DFT results

With MVS, we obtain for a (001) slab of Nb2Sn (I4/mmm) (film thickness 9.1 Å) (remark: doubtful) a work function of 3.34 eV. With r2SCAN, we obtain for W substituting for Ti (site 1 of 2) in Ti4TaNb3Ru8 (R-3m) (8.33% W) a lattice constant a of 4.399 Å, a lattice constant c of 43.42 Å and a change in volume per atom of 0.379 %. With HSE06+D3, we obtain for a 2D form of I6Mg2Sr (C2/m) (1L) an ionization potential of 7.18 eV. With PBEsol+D3, we obtain for AlGaIn6Sb8 (Amm2) an energy of mixing from In3GaSb4 and In3AlSb4 in the I-42m structure of 0.182 meV/atom. With LDA, we obtain for a neutral Pb vacancy (site 5 of 7) in Pb7SSe5Te (Cm) (42-atom cell, from the pure elements) (remark: doubtful: it includes the strain energy of another functional's geometry) a formation energy of 2.30 eV. Calculations on LiScTi2O6 (R3) with DSH yield a computed widest gap near the Fermi level of 6.080 eV and a computed gap between filled and empty levels of 6.080 eV. Calculations on As6LaY5 (C2/m) with PET-OMAD-S (machine-learned potential) yield a shear modulus (Hill average) of 41.29 GPa, a Young's modulus (Hill average) of 103.8 GPa, a highest zone-centre vibration of the computed cell of 196.6 cm⁻¹, a Poisson's ratio (Hill average) of 0.257, a longitudinal speed of sound in a polycrystal of 4.657 km/s and a transverse speed of sound in a polycrystal of 2.665 km/s. With PET-MAD-S 1.6 (machine-learned potential), we obtain for Ge4Sn3 (C2/m) a lowest optical phonon at the zone centre (negative if imaginary) of 42.29 cm⁻¹. Calculations on a (100) slab of AgCuIn2Se4 (I-42m) (film thickness 5.9 Å) with PBEsol yield an electron affinity of 4.89 eV. With r2SCAN, we obtain for Pb on the Ru site (Pb_Ru) in CsCl-type RuSi (Pm-3m) (25% Pb-doped) a lattice constant a of 3.150 Å, a mean distance from the doped site to its 8 nearest neighbours of 2.843 Å and a change in volume per atom of 25.04 %. Calculations on Ge on the W site (Ge_W) in scheelite-type BaO4W (I41/a) (sublattice concentration 1/4) with r2SCAN (remark: doubtful: two programs disagree under PBEsol) yield a mean distance from the doped site to its 4 nearest neighbours of 1.762 Å. Calculations on Hf3Ni4Ge2Si2 (Immm) with r2SCAN+rVV10 yield a volume of 14.1 Å³/atom. Calculations on the (110) surface of Hf5Ru4In (P4/mmm) (6.7 Å film) with r2SCAN+SOC yield a work function of 4.35 eV. Calculations on RhYZn (P-62m) with MACE-MPA-0 (machine-learned potential) (remark: without LO-TO splitting) yield a highest zone-center phonon of 179 cm-1. With r2SCAN, we obtain for the (110) surface of Rb2LaOsO6 (Fm-3m) (6.0 Å film) a work function of 3.35 eV. With r2SCAN, we obtain for a (111) slab of Al2NY6 (Fm-3m) (film thickness 16.4 Å) a mean distance to the nearest neighbour of 2.575 Å, a distance between the film's outermost nuclei of 14.00 Å and a shortest distance between two atoms of 2.336 Å. With HSE06, we obtain for a (101) slab of CaPt5Y4 (P4/mmm) (film thickness 6.8 Å) (remark: doubtful: it includes the strain energy of another functional's geometry) a surface energy of 1.41 J/m2. Calculations on a (11-20) slab of AlHf2MgNi4 (P-3m1) (film thickness 10.3 Å) with r2SCAN+rVV10 yield a surface energy of 2.18 J/m2. With PBEsol, we obtain for neutral vanadium on the Ti site (site 4 of 4) in Si8TaTi4V3 (Pmm2) (periodic cell with 32 atoms) a density of states within about 0.4 eV of the Fermi level of 0.643 states/eV per atom. With HSE06, we obtain for a (001) slab of Ni3P (Cmcm) (film thickness 13.1 Å) a work function of 4.13 eV. Calculations on the (010) surface of Sn2STe (Pmc21) (4.6 Å film) with HSE06 yield an ionization potential of 5.60 eV. When MoO4Pb (I41/a) is measured, the C44 is 26.4 GPa (experiment of Gabrielyan 1975), the Poisson's ratio is 0.348 (298 K, Hill average from single-crystal elastic constants, ultrasonic pulse), the longitudinal speed of sound is 3.7 km/s (scheelite type, single crystal), the transverse speed of sound is 1.899 km/s (298 K, Hill average from single-crystal elastic constants, ultrasonic pulse) and the Debye temperature is 190 K (scheelite, from elastic constants). Calculations on scheelite-type MoO4Pb with r2SCAN yield an elastic constant C44 of 27.57 GPa, a Poisson's ratio (Hill average) of 0.341, a longitudinal speed of sound in a polycrystal of 4.061 km/s, a transverse speed of sound in a polycrystal of 1.994 km/s and an elastic Debye temperature of 270.5 K. With MACE-MPA-0 (machine-learned potential), we obtain for AgAlY (P-6m2) a shear modulus (Hill average) of 37.39 GPa, a Young's modulus (Hill average) of 94.18 GPa, an elastic constant C11 of 129.6 GPa, an elastic constant C12 of 52.00 GPa, an elastic constant C13 of 40.55 GPa and an elastic constant C33 of 81.32 GPa. Calculations on Au3Pd5Rh (Imm2) with MS-PBEl yield a computed band gap of 0.00 eV.